Computed values

PET-OMat-S (machine-learned potential) predicts that IrAuZn2Ge2 (#160) (remark: without LO-TO splitting) has a top zone-centre optical mode of 184 1/cm.
DFT-PBE predicts that Sr2HfSnO6 (#123) has a volume per atom of 14.0 Å³/atom.
DFT-PBE gives CuBi (#194) (+1.2% strain applied along the [1-100] axis) a volume per atom of 22.0 Å³/atom.
optB88-vdW predicts that WRuIrCo (#47) (+0.75% strain applied along the [100] axis) has a D(E) averaged from about 0.2 eV below to about 0.2 eV above E_F of 0.542 states/eV per atom, a mean magnitude of the group velocity on the Fermi surface of 4.641 10⁵ m/s, an energy difference ΔE with respect to the unstrained lattice of 0.862 meV/atom and a uniaxial stress (+ tensile, − compressive) of 2.502 GPa.
DFT-PBEsol gives Ga3AlN2As2 (#35) ((001) biaxial strain, ε = +1%) a maximum distance from Ga to its first-shell neighbors of 2.078 Å and a (001) out-of-plane strain of -1.219 %.
HSE06@PBE gives Li8PtO6 (R-3) (at 10 GPa) a theoretical E_gap of 4.22 eV.
r²SCAN+D3(BJ) gives In2GaAlN4 (Cm) an electron effective mass of 0.14 m0.
DFT-PBE gives SiGe7 (#25) a unit cell dimension a of 4.060 Å, a b lattice parameter of 8.122 Å, a c-axis lattice parameter of 5.705 Å, a crystal density of 4.736 g cm⁻³, a mean distance to the closest neighbouring atom of 2.466 Å and a shortest bond length from Ge to its first coordination sphere of 2.440 Å.
DFT-PBE predicts that Ba3CaBr8 (Pm-3m) has an electron effective mass of 0.48 m0.
DFT-PBEsol gives CuInSe2 (#115) a volume per atom of 24.1 Å³/atom. In the lab, CuInSe2 (I-42d) shows a volume of 24.30 Å³/atom (293 K, diffraction).
HSEsol gives zinc-blende InP a theoretical smallest valence-to-conduction band gap at the same k-point of 1.378 eV. When it is measured, the band gap is 1.35 eV (cubic (-43m)).
MACE-MPA-0 (machine-learned potential) gives MnPtNi6 (#25) a bulk elastic modulus of 189 GPa.
DFT (r2SCAN) predicts that CsW3Cl9 (#147) ((0001) biaxial strain, ε = +0.8%) has a unit cell dimension a of 9.730 Å, a c-axis lattice parameter of 8.538 Å, a crystal density of 4.761 g cm⁻³, a mean distance to the closest neighbouring atom of 2.513 Å, a shortest bond length from Cs to its first coordination sphere of 3.497 Å and a maximum distance from Cs to its first-shell neighbors of 3.501 Å.
revPBE+D3(BJ) gives zinc-blende ZnS (F-43m) a bulk elastic modulus of 79 GPa. As measured, it has a bulk modulus of 76.9 GPa (zincblende, experimental value quoted from literature).
PBE+D3(BJ) gives BiSbSe3 (#160) a volume per atom of 27.2 Å³/atom.
DFT-PBE predicts that diamond cubic Si (#227) has a bulk elastic modulus of 88 GPa. As measured, it has a bulk modulus of 97.6 GPa.